Compound; Space group; System; measured; Theory; Remark; Result
Ga2NP; No. 156; -; -; r²SCAN; -; E_form -0.3 eV atom⁻¹
ZrMoSe2Te2; No. 8; uniaxial [001] strain of -1%; -; PBE+D3(BJ); -; "D(E) averaged from about 0.2 eV below to about 0.2 eV above E_F 0.520 states/eV per atom; energy relative to the unstrained structure 0.710 meV/atom; axial stress under uniaxial loading (tensile positive) -0.944 GPa"
ZnIn2Se4 (zinc indium selenide); No. 39; -; -; TPSS; doubtful: it includes the strain energy of another functional's geometry; E_form -0.6 eV atom⁻¹
ordered CoNiGe0.5Si1.5; No. 6; -4.5% (100) biaxial strain, out-of-plane dimension fixed; -; GGA-PBE; -; D(E) averaged from about 0.2 eV below to about 0.2 eV above E_F 0.316 states/eV per atom
Sr2ZrTiO6; Fm-3m; -3% uniaxial strain along [001]; -; MACE-MPA-0 (machine-learned potential); -; V/N 13 Å³ per atom
zincblende Si0.5Ge0.5; -; -; -; r²SCAN; -; theoretical E_g^dir 2.132 eV
vanadium tungsten nitride (VW2N3); No. 155; -2.4% biaxial strain parallel to (0001); -; DFT-LDA; -; "a-axis length 4.744 Å; unit-cell edge length c 16.79 Å; ρ 14.02 g/cc; mean NN distance 2.086 Å; minimum first-shell coordination distance d_min of V 2.072 Å; largest V–ligand distance in the first coordination shell 2.085 Å"
magnesium zinc oxide (MgZn2O3); No. 156; -; -; GGA-PBEsol; -; lowest zone-center optical phonon frequency (negative if imaginary) 82.95 cm⁻¹
MnBi2Se4; C2/m; -; -; LDA+U; -; magnetic moment per atom 0.7 μ_B/atom
yttrium indium aluminum nitride (YInAlN3); No. 164; P-3m1-ordered, unlike-pair fraction 33%; -; PBE+rVV10L; doubtful: it includes the strain energy of another functional's geometry; total energy with respect to the P3m1-ordered phase 2.516 meV/atom
HfSnSSe3; -; free-standing 2D crystal; -; DFT-LDA; -; workfunction 6.1 eV
TaC; P63mc; -; TaC (Fm-3m): volume = 11.04 Å³/atom (diffraction); r²SCAN; -; V/N 14 Å³ per atom